When CdInPTe (R3m) is calculated with PBEsol (remark: without LO-TO splitting), the highest-frequency Γ mode without LO–TO splitting is 288 cm-1.

We ran PET-OMAD-S (machine-learned potential) on φ-AgIn$_2$ ((110) in-plane biaxial strain of -4.5%) (remark: without LO-TO splitting) and found that its highest-frequency Γ mode without LO–TO splitting is 228 cm-1.

We ran PBEsol on Be2PdO4 (Cmmm) (remark: without LO-TO splitting) and found that its highest-frequency Γ mode without LO–TO splitting is 732 cm-1.

We ran PET-OMAD-S (machine-learned potential) on Ba$_3$STe$_2$ (P$\bar{3}$m1) (remark: without LO-TO splitting) and found that its highest-frequency Γ mode without LO–TO splitting is 180 cm-1.

When In$_5$Al$_2$P$_7$ (R3m) is calculated with PET-OMat-S (machine-learned potential) (remark: without LO-TO splitting), the highest-frequency Γ mode without LO–TO splitting is 432 cm-1.

When LaCo$_3$Pd$_2$ (Cmmm) (-3% axial strain in the [010] direction) is calculated with HSE06 (remark: doubtful: the cells may be in different spin or electronic states, so their differences needn't come from the stated change; without LO-TO splitting), the highest-frequency Γ mode without LO–TO splitting is 303 cm-1.

When Pt$_3$Au$_6$ZnHg$_2$ (Cmm2) (under biaxial strain of +2% in the (100) plane, other dimensions fixed) is calculated with PBEsol (remark: without LO-TO splitting), the highest-frequency Γ mode without LO–TO splitting is 161 cm-1.

When ordered Cd$_{0.25}$Hg$_{0.25}$Zn$_{0.5}$S (Cm) (uniaxial [010] strain of +1.5%, laterally clamped) is calculated with r2SCAN (remark: without LO-TO splitting), the highest-frequency Γ mode without LO–TO splitting is 311 cm-1.

When monoclinic Ga2S3 (Cc) (+2.4% biaxial strain in the (001) plane) is calculated with r2SCAN (remark: without LO-TO splitting), the highest-frequency Γ mode without LO–TO splitting is 400 cm-1. As measured, unstrained Ga2S3 (Cc) has a highest zone-centre phonon of 407 cm⁻¹ (powder, Raman scattering).

When Al2PSb (C2/m) is calculated with r2SCAN (remark: without LO-TO splitting), the highest-frequency Γ mode without LO–TO splitting is 316 cm-1.

We ran r2SCAN+D3(BJ) on ordered SbSeBr$_{0.25}$Cl$_{0.75}$ (P3m1) (-1.2% axial strain in the [1$\bar{1}$00] direction) (remark: without LO-TO splitting) and found that its highest-frequency Γ mode without LO–TO splitting is 225 cm-1.

We ran rVV10 on Cd3Ga3Te2SeI3 (P31m) (remark: without LO-TO splitting) and found that its highest-frequency Γ mode without LO–TO splitting is 237 cm-1.

When AuAlF6 (R-3) (on the lattice of CuAlF6) is calculated with SevenNet-0 (machine-learned potential) (remark: without LO-TO splitting), the highest-frequency Γ mode without LO–TO splitting is 581 cm-1.

We ran PBEsol on Na$_3$Nb$_2$BiO$_9$ (P$\bar{3}$m1) (remark: without LO-TO splitting) and found that its highest-frequency Γ mode without LO–TO splitting is 889 cm-1.

When BaCuSn$_3$ (I4mm) ((100) in-plane biaxial strain of -1%) is calculated with PBEsol (remark: without LO-TO splitting), the highest-frequency Γ mode without LO–TO splitting is 185 cm-1.

When Cs6OPo2 (P-3m1) is calculated with r2SCAN+D3(BJ) (remark: without LO-TO splitting), the highest-frequency Γ mode without LO–TO splitting is 218 cm-1.

We ran r2SCAN on BaSrPdGa (R3m) (under 2 GPa pressure) (remark: without LO-TO splitting) and found that its highest-frequency Γ mode without LO–TO splitting is 190 cm-1.

We ran PET-OMat-S (machine-learned potential) on SrAu$_2$GeS$_2$Se$_2$ (C2) (in the SrAg$_2$GeS$_2$Se$_2$ lattice) (remark: without LO-TO splitting) and found that its highest-frequency Γ mode without LO–TO splitting is 347 cm-1.

When gallium oxide (C2/m) is calculated with PET-OMat-S (machine-learned potential) (remark: without LO-TO splitting), the highest-frequency Γ mode without LO–TO splitting is 687 cm-1. In the lab, Ga2O3 (β, C2/m) shows a highest zone-centre phonon of 772 cm⁻¹ (298 K, Ag(10), highest Raman-active mode).

When 1T-platinum diselenide (P$\bar{3}$m1) (+1.5% axial strain in the [11$\bar{2}$0] direction) is calculated with rVV10 (remark: without LO-TO splitting), the highest-frequency Γ mode without LO–TO splitting is 205 cm-1.

When NbCuNi$_6$ (Cmmm) (under 8 GPa pressure) is calculated with PET-OMat-S (machine-learned potential) (remark: without LO-TO splitting), the highest-frequency Γ mode without LO–TO splitting is 295 cm-1.

When indium oxide (C2/m) is calculated with PET-OMAD-S (machine-learned potential) (remark: without LO-TO splitting), the highest-frequency Γ mode without LO–TO splitting is 627 cm-1. Experiment gives In2O3 (cubic bixbyite, Ia-3) a highest zone-centre phonon of 628 cm⁻¹ (powder, 300 K, Raman scattering).

When K$_2$SnTeO$_6$ (R3) is calculated with PBEsol (remark: without LO-TO splitting), the highest-frequency Γ mode without LO–TO splitting is 646 cm-1.

We ran Stillinger-Weber (force field) on Hg4SSe2Te (I-42m) (remark: without LO-TO splitting) and found that its highest-frequency Γ mode without LO–TO splitting is 329 cm-1.